Simulation summary

When CPbSi₆ (P1) is calculated with DFT-PBEsol, the ΔHf is 0.27 eV/atom.
We ran rigid-ion Morse (force field) on O₄SiTi (I4̄) (-0.5% biaxial strain in the (110) plane) and found that its energy difference ΔE with respect to the unstrained lattice is 0.279 meV per atom and its mean in-plane stress σ∥ (positive = tensile) is -0.445 GPa.
We ran B3LYP on InSe (R3m) (+1.5% biaxial strain in the (0001) plane) and found that its theoretical band gap is 0.94 eV. Experimentally, unstrained InSe (rhombohedral, R3m) has a band gap of 1.32 eV (indirect).
When CoSiTi (P6̄2m) (-1.2% biaxial strain in the (11-20) plane) is calculated with DFT-PBE, the atomic volume is 12.8 Å3/atom.
When Al₃Ga₃PSb₅ (P3m1) is calculated with DFT (LDA), the atomic volume is 26.8 Å3/atom.
We ran DFT-PBE on C₅Nb₅Ta (Cm) and found that its atomic volume is 12.2 Å3/atom.
We ran DFT (r2SCAN) on ClCs₂F (R3̄m) (+2.4% biaxial strain in the (0001) plane) and found that its energy difference ΔE with respect to the unstrained lattice is 2.294 meV per atom and its mean in-plane stress σ∥ (positive = tensile) is 0.513 GPa.
We ran revPBE on BiFeO₃ (R3m) and found that its net magnetization is 0.66 μ_B/atom. Experiment gives BiFeO3 (perovskite) a saturation moment per atom of 0.01 μB (in a saturating field, 5 K, weak ferromagnetism of canted antiferromagnet, epitaxial film, SQUID magnetometry).
We ran PBE+D3(BJ) on BiSb₇Te₁₂ (R3m) (+1% biaxial strain in the (0001) plane) and found that its energy difference ΔE with respect to the unstrained lattice is 1.337 meV per atom and its mean in-plane stress σ∥ (positive = tensile) is 0.669 GPa.
We ran DFT (r2SCAN) on Ag₂O₂Sr (I4₁/amd) and found that its lattice parameter along the a axis is 5.613 Å, its c lattice constant is 10.59 Å, its theoretical density is 6.677 g/cm^3 and its ⟨dNN⟩ is 2.157 Å.
We ran AM05 on CoMo (Pm3̄m) (remark: doubtful) and found that its Fermi velocity averaged over the Fermi surface is 2.842 10⁵ m/s.
We ran DFT (r2SCAN) on KO₆ScTi₂ (Amm2) and found that its directional harmonic mean hole mass ⟨1/mh*⟩⁻¹ is 1.603 m₀.
When ordered AlP₀.₂₅As₀.₇₅ (Pmm2) (+2% biaxial strain in the (001) plane) is calculated with GFN1-xTB (tight binding), the atomic volume is 21.9 Å3/atom.
When a nanosheet of ordered Hf₀.₅Ti₀.₅S₂ (+3% biaxial strain in its plane) is calculated with vdW-DF-cx, the CBM depth below vacuum is 5.62 eV.
When wurtzite AsGa (P6₃mc) is calculated with DFT-PBE, the atomic volume is 24.0 Å3/atom. Measurements on AsGa (F-43m) find a volume of 22.59 Å³/atom (diffraction).
We ran PET-OMAD-S (machine-learned potential) on ordered Si₀.₅Ge₀.₅ (P3m1) (+3.6% biaxial strain in the (0001) plane, other dimensions held) and found that its energy difference ΔE with respect to the unstrained lattice is 30.04 meV per atom and its mean in-plane stress σ∥ (positive = tensile) is 5.831 GPa.
When CdF₄Sr (P4/mmm) is calculated with WC (remark: doubtful), the directional harmonic mean hole mass ⟨1/mh*⟩⁻¹ is 1.931 m₀.
We ran RPBE on O₈Si₂TiZr (I4̄m2) (remark: doubtful: it includes the strain energy of another functional's geometry) and found that its ΔHf is -2.67 eV/atom.
We ran DFT-PBE on ordered Ga₀.₅Al₀.₅Sb (R3m) and found that its atomic volume is 30.1 Å3/atom.
We ran HSEsol on TaNb2VO10 (Pm) (+2% uniaxial strain along [010], other dimensions held) and found that its theoretical band gap is 2.79 eV.
When ordered Zr₀.₄Ti₀.₆N (C2/m) (+2% uniaxial strain along [001]) is calculated with PET-OMAD-S (machine-learned potential), the atomic volume is 10.4 Å3/atom.
When Bi₂MnTe₄ (R3̄m) (-1.5% biaxial strain in the (0001) plane) is calculated with rev-vdW-DF2, the atomic volume is 31.1 Å3/atom. In experiments on unstrained Bi2MnTe4 (R-3m), the volume is 31.69 Å³/atom (diffraction).
When WMo3O12 (Pm) is calculated with PBE+rVV10L, the electron effective mass is 0.95 m₀.
When γ-HTi (P4₂/mmc) (-2.4% biaxial strain in the (001) plane) is calculated with DFT-PBEsol, the Fermi velocity averaged over the Fermi surface is 2.541 10⁵ m/s and the mean in-plane stress σ∥ (positive = tensile) is -5.222 GPa.
When Li₂S₄SnSr (I4̄2m) (at 2 GPa) is calculated with PET-OMat-S (machine-learned potential), the atomic volume is 21.6 Å3/atom. Experimentally, Li2S4SnSr (I-42m) at ambient pressure has a volume of 21.94 Å³/atom (296 K, diffraction).
We ran HSE06@PBE on HfO₆Pb₂Sn (Pmm2) (+3.6% biaxial strain in the (001) plane, other dimensions held) and found that its theoretical minimum direct band gap is 3.150 eV.
When FOV (P2₁/c) (+1% uniaxial strain along [001]) is calculated with CHGNet 0.3.0 (machine-learned potential), the atomic volume is 10.9 Å3/atom.
We ran PBE+U on CrO₃RbTl₂ (Pnma) and found that its atomic volume is 21.2 Å3/atom.
When zincblende CSn (F4̄3m) is calculated with GW (G₀W₀@LDA), the theoretical band gap is 1.38 eV.
When CaGe₂HfMg (Cmmm) is calculated with DFT-PBEsol (remark: without LO-TO splitting), the highest Γ-point phonon frequency is 288 cm^-1.
When BaO₆SrZr₂ (Pmm2) is calculated with DFT-PBEsol, the electron effective mass is 0.56 m₀.
We ran r2SCAN+rVV10 on O₆Pb₂TaZr (P4/mmm) and found that its density of states within about 0.2 eV of the Fermi energy is 0.390 states/eV per atom.